DFT results

delafossite AlCuO₂ in R3̄m, No. 166 by DFT-PBEsol -> elastic constant C33 585.7 GPa, elastic constant C44 39.01 GPa, Poisson's ratio (Hill average) 0.304, longitudinal speed of sound in a polycrystal 7.583 km/s, transverse speed of sound in a polycrystal 4.025 km/s, elastic Debye temperature 623.4 K
SrCd in Pm-3m, +2.25% shear strain between [001] and [110] by DFT-r2SCAN -> density of states within about 0.2 eV of the Fermi level 0.688 states/eV per atom, mean Fermi velocity 6.244 10⁵ m/s, energy relative to the unstrained cell 1.059 meV/atom, shear stress 0.457 GPa
hexagonal diamond Si in P6₃/mmc, No. 194, at 8 GPa by Tersoff (force field) -> volume 18.7 Å³ per atom; vs expt.: Si (Fd-3m) at ambient pressure: volume = 20.02 Å³/atom (298 K, diffraction)
ordered Nb₀.₇₅Ta₀.₂₅N in P6̄m2, No. 187 by DFT-PBEsol -> density 10.26 g/cm³, mean distance to the nearest neighbour 2.191 Å, lattice constant a 2.955 Å, lattice constant c 11.04 Å, mean distance from the Ta site to its 6 nearest neighbours 2.190 Å
alpha-Zr in P6₃/mmc, No. 194 by DFT-PBEsol -> elastic constant C13 73.21 GPa, elastic constant C33 172.9 GPa, elastic constant C44 22.15 GPa, Poisson's ratio (Hill average) 0.358, longitudinal speed of sound in a polycrystal 4.560 km/s, transverse speed of sound in a polycrystal 2.146 km/s; vs expt.: C13 = 67 GPa (experimental value quoted from Landolt-Börnstein), C33 = 164.8 GPa (single crystal, ultrasonic), C44 = 32 GPa (single crystal, ultrasonic), Poisson's ratio = 0.34 (alpha, hcp), longitudinal speed of sound = 4.65 km/s (polycrystal, 293 K), transverse speed of sound = 2.3 km/s
wurtzite ZnO, -0.8% biaxial strain in the (0001) plane by GLLB-SC -> hole mass (harmonic mean over directions) 0.697 m_e; vs expt.: unstrained ZnO (wurtzite, P63mc): hole mass = 0.59 m_e
ordered K₀.₂₅Li₀.₇₅I in Pm3̄m, No. 221 by DFT-PBEsol -> bulk modulus 18 GPa
MgHgS2 in P-4m2 by DFT (LDA) -> hole mass (harmonic mean over directions) 0.329 m_e